Simulation summary

PBEsol run on Au, (110) film, with a thickness of about 13 Å finished: work function = 5.1 eV
GFN1-xTB (tight binding) run on tetragonal Ga8As7S in P-4m2, #115, dopants on mutually distant sites finished: interaction energy of the pair (negative for attraction) = -0.070 eV
EAM (force field) run on Pt3Ag2Au in P4/mmm finished: energy of mixing from PtAu and PtAg in the P4/mmm structure = -0.919 meV/atom
rev-vdW-DF2 run on orthorhombic ZrPtS4 in Imma, #74 finished: electron effective mass = 0.40 electron masses
PBE run on hexagonal TiNb2MoN4 in P-6m2, #187, V_Nb[0] defect, 32-atom simulation cell finished: mean outward shift of the defect site's first shell of neighbours = 0.036 Å, largest shift of a host atom = 0.175 Å
SevenNet-l3i5 (machine-learned potential) run on tetragonal Hf3ZrN4 in I4/mmm, #139, V_N[0] defect (next to 4 Hf and 2 Zr), 32-atom supercell, referenced to the pure elements finished: formation energy = 3.1 eV
PBE run on orthorhombic SiO2 in Ima2, #46 finished: lattice constant a = 9.846 Å, lattice constant b = 8.697 Å, lattice constant c = 5.180 Å
LDA+U run on trigonal TiSn2Se6 in P-3m1, #164, P_Se defect (site 3 of 3), 1 out of 24 (remark: doubtful: it relaxed to a cell whose proportions differ from the given one's by over 8%) finished: net spin moment of the cell = 0.555 μB, largest spin moment on one atom = 0.051 μB
HSE06@PBE run on BiSbS3 in R3m, sheet, 2 layers (remark: doubtful) finished: electron affinity = 5.0 eV
PET-MAD-S 1.6 (machine-learned potential) run on rhombohedral WTi3C4(11-20) surface in R-3m, #166, 7.6 Å slab finished: surface energy = 3.6 J/m²
HSE06@PBE run on orthorhombic GeSe, sheet, 2 ML finished: ionization energy = 4.9 eV; vs measured: GeSe (orthorhombic (GeS-type, Pnma)): ionisation energy = 5.47 eV (photoemission)
PBEsol run on A15 Cr3Pt finished: density of states within about 0.4 eV of the Fermi level = 1.359 states/eV per atom
PBE run on monoclinic Pt2TiAl6 in C2/m, #12 finished: lattice constant a = 5.800 Å, lattice constant b = 5.811 Å, lattice constant c = 10.35 Å
PBEsol run on tetragonal GeSi5N8 in I-4, #82 finished: lattice constant a = 6.501 Å, lattice constant c = 6.549 Å
PBE run on tetragonal HfZrGeTiO8 in I-4, #82, V_Ge[0] defect, 60-atom simulation cell finished: net spin moment of the cell = 4 μB, largest spin moment on one atom = 0.742 μB
HSE06 run on WZ InAs(11-20) surface, 12.9 Å slab finished: calculated smallest direct gap = 1.371 eV; vs measured: InAs (wurtzite, P63mc): band gap = 0.48 eV (nanostructure, 10 K, polarized photocurrent spectroscopy)
rSCAN run on orthorhombic K2AgBi in Cmcm, #63, Ag_Bi[0] defect, 32-atom supercell, referenced to the pure elements (remark: doubtful: it includes the strain energy of another functional's geometry) finished: formation energy = 2.4 eV
PBE+D3(BJ) run on rhombohedral BeCdSSe(11-20) surface in R3m, #160, 5.8 Å slab finished: electron affinity = 3.6 eV
r2SCAN run on monoclinic Cs2LiGaH4F2 in C2/m, #12 finished: bulk modulus = 23 GPa
MACE-MPA-0 (machine-learned potential) run on rhombohedral CdZnS2 in R3m, #160 finished: volume = 23 Å³ per atom
mBJ run on monoclinic Sc3Ga2Al3N8 in Pm, #6 (remark: doubtful) finished: hole mass (harmonic mean over directions) = 4.096 m_e
r2SCAN run on alpha-SnO, V_Sn[0] defect, 32-atom supercell at +0.5% equibiaxial strain parallel to (001), O-rich growth conditions (remark: doubtful: it includes the strain energy of another functional's geometry) finished: formation energy = -0.9 eV
PBE run on rhombohedral CdInAlO4 in R3m, #160 finished: elastic Debye temperature = 369.4 K
LDA run on trigonal MoSeTe in P-3m1, #164, sheet, 3 ML (remark: doubtful) finished: ionization energy = 4.4 eV
HSE06@PBE run on pyrite-type CdSe2 finished: calculated widest gap near the Fermi level = 1.369 eV, calculated gap between filled and empty levels = 1.369 eV
LDA run on monoclinic InAl5(010) surface in C2/m, #12, 4.5 Å slab (remark: doubtful: it includes the strain energy of another functional's geometry) finished: surface energy = 1.1 J/m²
PBE run on hexagonal close-packed Lu(0001) surface, 5.5 Å slab finished: surface energy = 1.1 J/m²
PBEsol0 run on orthorhombic Pb3ZrTi2O9 in Pmm2, #25 finished: calculated widest gap near the Fermi level = 4.160 eV, calculated gap between filled and empty levels = 4.160 eV
PBE run on monoclinic PdNi(100) surface in C2/m, #12, 8.7 Å slab finished: mean distance to the nearest neighbour = 2.535 Å, distance between the film's outermost nuclei = 6.662 Å, shortest distance between two atoms = 2.461 Å
PBE run on rhombohedral Li2Zn2PAs(11-20) surface in R3m, #160, 4.1 Å slab finished: ionization energy = 4.1 eV
RPBE run on trigonal TiMoC(11-20) surface in P3m1, #156, 6.0 Å slab finished: density of states within about 0.2 eV of the Fermi level = 0.861 states/eV per atom
r²SCAN+rVV10 run on tetragonal Ta3NbSi4C8 in I-4m2, #119 finished: density of states within about 0.4 eV of the Fermi level = 0.505 states/eV per atom